orthorhombic KLuHf2Se6 (Amm2) / HSE06@PBE / calculated bandgap energy: 1.02 eV
wurtzite GaAs (P63mc), ε_biax = +1.5% in the (0001) plane / RPBE / calculated bandgap energy: 0.00 eV [expt.: unstrained GaAs (sphalerite, F-43m): band gap = 1.43 eV (at Γ)]
In3TeSeS (Cm), +1% biaxial strain in the (100) plane / HSE (remark: doubtful: the step to a band edge, which was taken from another method's bands, may not hold here) / calculated bandgap energy: 0.99 eV
NaI (Pm-3m) / GW (G0W0 from PBEsol) / calculated bandgap energy: 3.99 eV [expt.: NaI (rock salt, Fm-3m): band gap = 5.9 eV (mostly low-temperature values)]
cubic Pr3InN (Pm-3m) / RPBE / calculated bandgap energy: 0.00 eV
orthorhombic CaMgAsI (Pmm2), ε_biax = +3% in the (001) plane / PBE+D3(BJ) / calculated bandgap energy: 1.15 eV
orthorhombic SbNbO4 (Pna21), ε_biax = +1% in the (001) plane / HSE06@PBE / calculated bandgap energy: 4.10 eV [expt.: unstrained SbNbO4 (Pna21): band gap = 3.1 eV (powder)]
cubic SnBr4 (P-43m) / HSE06@PBE / calculated bandgap energy: 3.07 eV
orthorhombic PbSnSSe (Pmm2) / optB86b-vdW / calculated bandgap energy: 0.00 eV
tetragonal HgGe4S5 (I4/mmm), keeping the PbGe4S5 lattice / vdW-DF-C09 / calculated bandgap energy: 0.00 eV
rhombohedral Ge2Bi2Te5 (R3m), -1.5% strain along [1-100], no Poisson relaxation / LDA (remark: doubtful: the gap is so narrow that the bands may be crossed or inverted) / calculated bandgap energy: 0.05 eV
tetragonal BaSrO4 (I422) / GW (G0W0 from PBE) / calculated bandgap energy: 4.10 eV
monoclinic Bi2Sb2Se3Te3 (Cm), under 4.5 GPa / HSE03 / calculated bandgap energy: 0.26 eV
cubic InN (F-43m) / HSE / calculated bandgap energy: 0.44 eV [expt.: band gap = 0.61 eV (zincblende, direct)]
Janus SnSSe (P3m1), uniaxial [11-20] strain of +3.6% / HSE / calculated bandgap energy: 1.14 eV [expt.: SnSSe (alloy, P-3m1): band gap = 1.59 eV (nanostructure, diffuse reflectance)]
tetragonal GeSi2 (I-4m2), ε_biax = +1% in the (001) plane / LDA / calculated bandgap energy: 0.28 eV
tetragonal PbAl2HfO6 (P4/mmm) / HSEsol / calculated bandgap energy: 3.17 eV
Mn2Mo (P63/mmc) / GGA-PBE / calculated bandgap energy: 0.00 eV
rhombohedral V3MoO6 (R3), ε_biax = +0.8% in the (0001) plane / r²SCAN (remark: doubtful) / calculated bandgap energy: 0.00 eV
monoclinic Cd3ZnSe4 (Cm) / GLLB-SC / calculated bandgap energy: 1.61 eV
trigonal Cd4Hg2SSe5 (P3m1), uniaxial [0001] strain of +1% / GGA-PBE / calculated bandgap energy: 0.00 eV
rhombohedral Zn2HfSnO6 (R3), ε_biax = +1% in the (0001) plane / HSE06@PBE / calculated bandgap energy: 4.46 eV
tetragonal Fe2PtPd (P4/mmm), non-spin-polarized / PW91 / calculated bandgap energy: 0.00 eV
monoclinic BaPCl (Cc), ε_biax = -3% in the (001) plane / HSE06@PBE / calculated bandgap energy: 1.60 eV